DFT results

NiRhH<sub>2</sub> (R-3m, No. 166) / DFT-r2SCAN / largest atomic moment 0.08 μB / magnetisation 0.06 T / size of the spin polarisation at Fermi level 17 % / lead of parallel spins over the best other order 0.0 meV per magnetic atom
orthorhombic iron indium nitride (FeInN2) (Pna2_1) / DFT-r2SCAN / largest atomic moment 3.40 μB / magnetisation 0.00 T / lead of parallel spins over the best other order -513 meV per magnetic atom
TaFe2 (I4/mmm) / DFT-r2SCAN / largest atomic moment 2.36 μB / magnetisation 1.05 T / size of the spin polarisation at Fermi level 10 % / lead of parallel spins over the best other order 13 meV per magnetic atom
ZrTiSn (I4/mmm, No. 139) / DFT-PBE / largest atomic moment 0.51 μB / magnetisation 0.00 T / size of the spin polarisation at Fermi level 0.0 % / lead of parallel spins over the best other order -7 meV per magnetic atom
ScZr<sub>2</sub>In (P4/mmm, No. 123) / DFT-r2SCAN / largest atomic moment 0.39 μB / magnetisation 0.00 T / size of the spin polarisation at Fermi level 0.0 % / lead of parallel spins over the best other order -9.4 meV per magnetic atom
MnNiGaGe<sub>2</sub> (P4/nmm, No. 129) / DFT-r2SCAN / largest atomic moment 3.70 μB / magnetisation 0.00 T / size of the spin polarisation at Fermi level 0.0 % / lead of parallel spins over the best other order -43 meV per magnetic atom
Nb<sub>2</sub>Ni<sub>3</sub>Ge (P6<sub>3</sub>/mmc, No. 194) / DFT-r2SCAN / largest atomic moment 0.59 μB / magnetisation 0.45 T / size of the spin polarisation at Fermi level 9 % / lead of parallel spins over the best other order 32 meV per magnetic atom
CrSeCl (Pmmn) / r2SCAN+rVV10 (remark: the magnetic order is undecided) / largest atomic moment 2.82 μB / magnetisation 0.54 T / lead of parallel spins over the best other order 0.2 meV per magnetic atom
Mn2ZnAs2 (P-4m2) / r2SCAN+rVV10 / largest atomic moment 3.93 μB / magnetisation 0.00 T / lead of parallel spins over the best other order -423 meV per magnetic atom
TiCrH<sub>4</sub> (R-3m, No. 166) / DFT-r2SCAN / largest atomic moment 2.48 μB / magnetisation 0.00 T / size of the spin polarisation at Fermi level 0.0 % / lead of parallel spins over the best other order -56 meV per magnetic atom
Y<sub>3</sub>Co (Pnma, No. 62) / DFT-r2SCAN / largest atomic moment 0.99 μB / magnetisation 0.00 T / size of the spin polarisation at Fermi level 0.0 % / lead of parallel spins over the best other order -19 meV per magnetic atom
UTc<sub>3</sub>C (Pm-3m, No. 221) / DFT-r2SCAN (remark: the magnetic order is undecided) / largest atomic moment 0.45 μB / magnetisation 0.02 T / size of the spin polarisation at Fermi level 24 % / lead of parallel spins over the best other order 1 meV per magnetic atom
orthorhombic CaNbO<sub>3</sub> / DFT-r2SCAN (remark: the magnetic order is undecided) / largest atomic moment 0.13 μB / magnetisation 0.00 T / size of the spin polarisation at Fermi level 0.0 % / lead of parallel spins over the best other order -2 meV per magnetic atom
SrCoO<sub>3</sub> (I4/mmm, No. 139) / DFT-r2SCAN / largest atomic moment 2.20 μB / magnetisation 0.63 T / size of the spin polarisation at Fermi level 3 % [measured: SrCoO3 (cubic perovskite, Pm-3m): ordered moment = 2.5 μB (single crystal, for Co, high-pressure synthesis), saturation moment per atom = 0.5 μB]
CuTi<sub>3</sub>O<sub>3</sub> (Pm-3m, No. 221) / DFT-r2SCAN (remark: the magnetic order is undecided) / largest atomic moment 0.23 μB / magnetisation 0.07 T / size of the spin polarisation at Fermi level 20 % / lead of parallel spins over the best other order -1 meV per magnetic atom
LuMn<sub>2</sub>B<sub>6</sub> (Immm, No. 71) / DFT-r2SCAN / largest atomic moment 1.85 μB / magnetisation 0.00 T / size of the spin polarisation at Fermi level 0.0 % / lead of parallel spins over the best other order -130 meV per magnetic atom
CoSnF6 (R-3) / r2SCAN+U / largest atomic moment 2.66 μB / magnetisation 0.00 T / lead of parallel spins over the best other order -1 meV per magnetic atom
LiMnF4 (P21/c) / r2SCAN+U (remark: the magnetic order is undecided) / largest atomic moment 3.28 μB / magnetisation 0.71 T / lead of parallel spins over the best other order 0.2 meV per magnetic atom
NbI<sub>3</sub> (P6<sub>3</sub>/mcm, No. 193) / r2SCAN+D4 / largest atomic moment 1.15 μB / magnetisation 0.00 T
SrCu<sub>2</sub>Be<sub>3</sub> (P6/mmm, No. 191) / DFT-r2SCAN / largest atomic moment 0.09 μB / magnetisation 0.11 T / size of the spin polarisation at Fermi level 45 %
UHfC<sub>2</sub> (I4<sub>1</sub>/amd, No. 141) / DFT-r2SCAN / largest atomic moment 0.68 μB / magnetisation 0.00 T / size of the spin polarisation at Fermi level 0.0 % / lead of parallel spins over the best other order -8.7 meV per magnetic atom
rhombohedral rubidium lithium iron fluoride (RbLi2FeF6) (R-3) / r2SCAN+U / largest atomic moment 4.11 μB / magnetisation 0.00 T / lead of parallel spins over the best other order -0.6 meV per magnetic atom
KLi<sub>2</sub>Ru<sub>2</sub>P<sub>2</sub> (I4/mmm, No. 139) / r2SCAN+rVV10 / largest atomic moment 0.06 μB / magnetisation 0.06 T / size of the spin polarisation at Fermi level 48 %
CrO(OH) (Cmc2<sub>1</sub>, No. 36) / r2SCAN+rVV10 / largest atomic moment 2.41 μB / magnetisation 0.00 T / lead of parallel spins over the best other order -8 meV per magnetic atom
CuMn<sub>2</sub>InS<sub>4</sub> (Pm, No. 6) / DFT-r2SCAN / largest atomic moment 4.13 μB / magnetisation 0.00 T / lead of parallel spins over the best other order -120 meV per magnetic atom
PaPt<sub>4</sub>Ge<sub>12</sub> (Im-3, No. 204) / DFT-r2SCAN / largest atomic moment 0.72 μB / magnetisation 0.00 T / size of the spin polarisation at Fermi level 0.0 % / lead of parallel spins over the best other order -8 meV per magnetic atom
Mn<sub>2</sub>AuHg (Fm-3m, No. 225) / DFT-r2SCAN / largest atomic moment 4.22 μB / magnetisation 0.00 T / size of the spin polarisation at Fermi level 0.0 % / lead of parallel spins over the best other order -71 meV per magnetic atom
ZnFeInO<sub>4</sub> (R3m, No. 160) / DFT-r2SCAN / largest atomic moment 3.67 μB / magnetisation 0.00 T / lead of parallel spins over the best other order -281 meV per magnetic atom
BaTi<sub>2</sub>P<sub>2</sub>O (P4/mmm, No. 123) / DFT-r2SCAN / largest atomic moment 0.46 μB / magnetisation 0.00 T / size of the spin polarisation at Fermi level 0.0 % / lead of parallel spins over the best other order -25 meV per magnetic atom
Cr<sub>2</sub>S<sub>3</sub> (C2/m, No. 12) / r2SCAN+rVV10 / largest atomic moment 2.77 μB / magnetisation 0.00 T / lead of parallel spins over the best other order -25 meV per magnetic atom [measured: Cr2S3 (β, R-3): ordered moment = 1.82 μB (for Cr, 4.2 K, Cr III site)]
MnNiP (P-62m, No. 189) / DFT-r2SCAN / largest atomic moment 3.24 μB / magnetisation 0.00 T / size of the spin polarisation at Fermi level 0.0 % / lead of parallel spins over the best other order -56 meV per magnetic atom
TmCuO3 (R3c) / DFT-r2SCAN (remark: 4f moments left out) / largest atomic moment 0.79 μB / magnetisation 0.00 T / lead of parallel spins over the best other order -152 meV per magnetic atom